DFT results

Calculations on Mg4Pd2Ag3 in P-3m1 with r²SCAN yield a ΔH_f of -0.38 eV atom⁻¹. With MACE-MPA-0 (machine-learned potential), we obtain for Fe-site Ni (site 4 of 4) in Nb-Mo-Fe compound NbMo3Fe8 in P3m1 (1/24 substitution) a substitution energy E_sub of 0.00 eV. Calculations on Zn-site Cu in Sr-Au-Zn-Sn compound SrAu2ZnSn in I-4m2 (1/5 substitution) with r²SCAN+rVV10 (remark: doubtful: it includes the strain energy of another functional's geometry) yield a substitution energy E_sub of 0.47 eV. With optB88-vdW, we obtain for the (10-10) surface of BaCu2Si in P63/mmc (3.6 Å film) (remark: doubtful) a DOS near E_F (about ±0.2 eV) of 0.382 states/eV per atom. Calculations on Zn substituting for Ga in Mg3Ni2Ga in Fd-3m (1 in 4) with GGA-PBEsol yield a DOS near E_F (about ±0.4 eV) of 0.482 states/eV per atom. With r²SCAN, we obtain for a film, in (100) orientation, of SrAuP (strontium gold phosphide) (around 8 Å in thickness, indices relative to the ordered structure's axes, outermost Au exchanged for Cu) a calculated VBM–CBM gap of 0.00 eV. With r²SCAN, we obtain for YMnGe in P4/nmm a DOS near E_F (about ±0.2 eV) of 0.425 states/eV per atom, a spin polarization P close to the Fermi level of -42.07 % and a largest on-site spin moment of 4.028 μ_B. With HSEsol, we obtain for a (10-10)-oriented surface of MgSc2SnO6 (magnesium scandium tin oxide) in P-3m1 (5.8 Å thick layer) a valence band maximum below the vacuum level of 6.43 eV. With r²SCAN+rVV10, we obtain for ScFeC2 in P4/nmm a DOS near E_F (about ±0.2 eV) of 0.405 states/eV per atom, a spin polarization P close to the Fermi level of -24.13 % and a largest on-site spin moment of 2.069 μ_B. Calculations on BaFeRhP2 (barium iron rhodium phosphide) in I-4m2 with SevenNet-0 (machine-learned potential) (remark: without LO-TO splitting) yield a highest phonon wavenumber at q = 0 (without LO–TO splitting) of 316 cm⁻¹. Calculations on ZnCdSn2As4 (zinc cadmium tin arsenide) in P1 with MACE-MPA-0 (machine-learned potential) yield a volume of 27.8 A^3/atom. Calculations on Au-site Cd in La2Ni4AuSb3 (lanthanum nickel gold antimonide) in P-4m2 (1/4 substitution) with PET-OMAD-S (machine-learned potential) yield a substitution energy E_sub of 0.21 eV. With GGA-PBEsol, we obtain for AgGeSiP3 in P1 a bulk modulus K of 86 GPa. Calculations on the Pd-Au-In compound PdAuIn in R-3m with rev-vdW-DF2 (remark: doubtful: it includes the strain energy of another functional's geometry) yield a ΔH_f of -0.22 eV atom⁻¹. With DFT-LDA, we obtain for Sn-site Ag in L12 Ni3Sn in Pm-3m (1/8 substitution) (remark: doubtful: it includes the strain energy of another functional's geometry) a substitution energy E_sub of 2.18 eV. Calculations on the Pt-Sn compound Pt8Sn in I4/mmm with SevenNet-l3i5 (machine-learned potential) yield an elastic stiffness constant C44 of 59.26 GPa, a polycrystalline Poisson's ratio ν (Hill average) of 0.407, a speed of sound (longitudinal, polycrystalline) of 3.826 km/s, a transverse wave speed c_T in a polycrystalline solid of 1.513 km/s and an elastic Debye temperature θ_D of 201.5 K. With HISS, we obtain for the (001) surface of GdPd2Si in Pnma (8.3 Å film) a work function of 3.58 eV. Calculations on the Ru-Ir compound Ru4Ir in P-6m2 with vdW-DF-cx yield a DOS near E_F (about ±0.4 eV) of 0.841 states/eV per atom. With MACE-MPA-0 (machine-learned potential), we obtain for a (10-10)-oriented surface of InNiF6 (indium nickel fluoride) in R-3 (7.3 Å thick layer) a surface energy per unit area of 0.51 J m-2. With GGA-PBEsol, we obtain for Ag3BiTe4 in C2/m a DOS near E_F (about ±0.4 eV) of 0.419 states/eV per atom. Calculations on In-site Zn in LiInSi2O6 in C2/c (1/4 substitution) with HSE yield a calculated widest band gap in the vicinity of the Fermi level of 4.942 eV, a calculated HOMO-LUMO energy gap ΔE_HL of 0.758 eV, a total spin moment per cell of 1 μ_B and a largest on-site spin moment of 0.334 μ_B. With rVV10, we obtain for InNiGe (indium nickel germanide) in F-43m a DOS near E_F (about ±0.2 eV) of 0.344 states/eV per atom and a mean magnitude of the group velocity on the Fermi surface of 9.062 10⁵ m/s. Calculations on the Zr-Ru-Rh compound Zr4RuRh3 in Amm2 with r²SCAN (remark: doubtful: the cell and its end members may not have kept one structure) yield a ZrRh–ZrRu mixing energy (Cmcm endmembers as reference) of -28.88 meV per atom. With r²SCAN, we obtain for the (010) surface of SrO2 in Immm (10.9 Å film) a valence band maximum below the vacuum level of 3.89 eV. Calculations on a (110)-oriented surface of Co-Pt-Ni compound Co2PtNi2 in I4/mmm (3.6 Å thick layer) with r²SCAN yield a surface energy per unit area of 2.28 J m-2. With HSE, we obtain for a neutral As-on-Sb antisite defect (site 2 of 5) in In6AsSb5 in P4mm (24-atom supercell, elemental reference states) (remark: doubtful: it includes the strain energy of another functional's geometry) a defect formation energy of 0.05 eV. With r²SCAN, we obtain for a neutral missing Si atom in LaCo2SiP in I4mm (25-atom supercell) a DOS near E_F (about ±0.4 eV) of 0.637 states/eV per atom, a spin polarization P close to the Fermi level of 5.29 %, a total spin moment per cell of 6.769 μ_B and a largest on-site spin moment of 0.767 μ_B. Calculations on Zn3GaO4 (zinc gallium oxide) in I-42m with DFT-LDA yield a DOS near E_F (about ±0.4 eV) of 0.107 states/eV per atom. Experiment gives MgZn2O3 (alloy, P63mc) a band gap of 3.99 eV (film, optical transmission). Calculations on MgZn2O3 (magnesium zinc oxide) in Pmn21 with DFT-LDA yield a calculated widest band gap in the vicinity of the Fermi level of 1.125 eV and a calculated HOMO-LUMO energy gap ΔE_HL of 1.125 eV. With HSE, we obtain for YZrAs (yttrium zirconium arsenide) in P4/nmm (remark: doubtful: it includes the strain energy of another functional's geometry) a ΔH_f of -1.15 eV atom⁻¹. With r²SCAN+rVV10, we obtain for the (110) surface of RhCu4Al5 in P4/m (9.3 Å film) a surface energy per unit area of 1.89 J m-2. Calculations on Ge-site Cd in C11b MoGe2 (1/18 substitution) with r²SCAN yield a DOS near E_F (about ±0.4 eV) of 0.311 states/eV per atom.